DFT-PBEsol run on trigonal Rh2Co7Ag3 in #156 finished: DOS within ~0.4 eV of E_F = 1.009 states/eV per atom, spin polarisation near the Fermi level = -43.64 %, maximum local spin moment = 1.784 Bohr magnetons
DFT-PBE run on orthorhombic HfZr3O8 in #38 finished: lattice constant a = 3.616 Å, length of lattice vector b = 7.230 Å, unit-cell parameter c = 10.54 Å
PW91 run on (001)-oriented rutile VO2 surface in #136, 8.2 Å film (remark: doubtful: it includes the strain energy of another functional's geometry) finished: surface energy per unit area = 0.91 J m⁻²
DFT-PBE run on Pb5SeTe4 in C2/m, (100) surface, 6.6 Å film finished: ionisation energy = 4.56 eV
WC run on (100)-oriented orthorhombic IrNiGeSi surface in #31, 3.5 Å film finished: DOS within ~0.2 eV of E_F = 0.557 states/eV per atom
DFT (r2SCAN) run on tetragonal GdRuPdSi2 in #119 finished: DOS within ~0.4 eV of E_F = 0.433 states/eV per atom, spin polarisation near the Fermi level = 0.92 %, maximum local spin moment = 7.102 Bohr magnetons
DFT-PBE run on monoclinic CsK3Cl4 in #12, barium atom occupying a cesium lattice site (BaCs), 1 in 4 finished: lattice constant a = 15.39 Å, length of lattice vector b = 4.659 Å, unit-cell parameter c = 8.075 Å, ⟨d_NN⟩ (dopant site, 6-fold coordination) = 3.118 Å, per-atom volume change ΔV/V_0 = 1.252 %
DFT-PBEsol run on wurtzite GaAs in #186 finished: V/N = 22.6 Å3/atom [experiment: GaAs (F-43m): volume 22.59 Å³/atom (diffraction)]
PET-OMat-S (machine-learned potential) run on monoclinic InGaAl8P10 in #6 finished: formation energy per atom = -0.56 eV atom⁻¹
DFT-PBE run on (001)-oriented monoclinic ZrO2 surface, 10.6 Å film (remark: doubtful: the cells may differ in a second way, such as a distortion that only some of them made, so their differences needn't come from the stated change) finished: surface energy per unit area = 1.20 J m⁻² [experiment: ZrO2 (monoclinic, P21/c): mean surface energy 3.4 J/m² (surface enthalpy, anhydrous surface, averaged over facets, calorimetry on nanoparticles)]
DFT-PBEsol run on Ti, slab cut parallel to the (11-20) plane, about 7 Å thick, with Ni for the outermost Ti finished: average nearest-neighbour interatomic distance = 2.370 Å, z_max − z_min of the atomic positions = 4.543 Å, first-neighbor distance from a substitutional site to the film's host atoms = 2.272 Å
HSE06@PBE run on cubic Rb8SeS3 in #221 finished: computed band gap = 2.78 eV
DFT (r2SCAN) run on orthorhombic BaCl2 in #62 finished: mean high-frequency relative permittivity = 3.057, isotropically averaged refractive index n(λ → ∞) = 1.748 [experiment: refractive index 1.73 (α, at 589 nm)]
DFT-PBE run on Bi, (11-20) film, about 12 Å thick, with In for the outermost Bi finished: average nearest-neighbour interatomic distance = 3.097 Å, z_max − z_min of the atomic positions = 8.603 Å, first-neighbor distance from a substitutional site to the film's host atoms = 3.101 Å
vdW-DF-cx run on (11-20)-oriented rhombohedral LiAgCl2 surface in #160, 4.0 Å film finished: computed direct band gap = 3.506 eV
DFT-PBEsol run on W, (110) film, about 13 Å thick finished: computed band gap = 0.00 eV